Computed values

LDA gives C<sub>18</sub>H<sub>22</sub>Al<sub>2</sub>O<sub>4</sub>Se<sub>2</sub> (P-1, No. 2) (under an applied pressure of 4 GPa) a calculated E<sub>g</sub> of 3.15 eV.

HSE06 gives Mo2 Pt1 W1 (Amm2, No. 38) a calculated E<sub>g</sub> of 0.00 eV.

LDA predicts that Ba<sub>2</sub>MgWO<sub>6</sub> (barium magnesium tungstate) (P4/mmm, No. 123) (ordered, space group P4/mmm, 33% unlike pairs) has a calculated E<sub>g</sub> of 0.00 eV.

PBEsol predicts that Co2GaGe (Fm-3m) (+1.5% uniaxial strain along [111]) has a calculated E<sub>g</sub> of 0.00 eV.

evGW@r²SCAN gives Au1 I1 O2 Sr2 (R-3m, No. 166) a calculated E<sub>g</sub> of 4.76 eV.

HSE06+D3 gives ordered Al<sub>0.25</sub>Ga<sub>0.75</sub>SI (Cm, No. 8) a calculated E<sub>g</sub> of 2.17 eV.

PBEsol predicts that Ba2 Bi1 O6 Ta1 (Pmm2, No. 25) (-3% [010] uniaxial strain, lateral dimensions fixed) has a calculated E<sub>g</sub> of 1.76 eV. Experimentally, Ba2 Bi1 O6 Ta1 (R-3) has a band gap of 3.2 eV (film, 40 nm, optical absorption).

optB88-vdW gives InSe (indium(II) selenide) (C2/m, No. 12) (under biaxial strain of -0.5% in the (100) plane) a calculated E<sub>g</sub> of 1.14 eV. In experiments on unstrained InSe (hexagonal), the band gap is 1.32 eV (30 K).

PBEsol+SOC predicts that VTe (vanadium monotelluride) (Cmcm, No. 63) (under biaxial strain of -2% in the (001) plane) has a calculated E<sub>g</sub> of 0.00 eV.

r2SCAN predicts that half-Heusler VCoSb (moments at tetrahedral angles) has a calculated E<sub>g</sub> of 0.00 eV.

LDA (VWN) predicts that TlSe-type thallium indium telluride has a calculated E<sub>g</sub> of 0.50 eV. Experimentally, it has a band gap of 0.86 eV (indirect).

SCAN0 gives C1 Gd2 N2 O2 (P-3m1, No. 164) a calculated E<sub>g</sub> of 5.70 eV.

HSE06 predicts that Al1 Au2 Ba1 Sn1 (P4/nmm, No. 129) (under an applied pressure of 2 GPa) has a calculated E<sub>g</sub> of 0.00 eV.

HSE06 gives TiTa2 (P63/mmc) a calculated E<sub>g</sub> of 0.00 eV.

r2SCAN predicts that C<sub>8</sub>H<sub>6</sub>Te<sub>2</sub> (P2<sub>1</sub>/c, No. 14) (under an applied pressure of 0.5 GPa) has a calculated E<sub>g</sub> of 2.14 eV.

r²SCAN+rVV10 predicts that Zr5Mo2 (I4/mmm) (on the lattice of Nb5Mo2) has a calculated E<sub>g</sub> of 0.00 eV.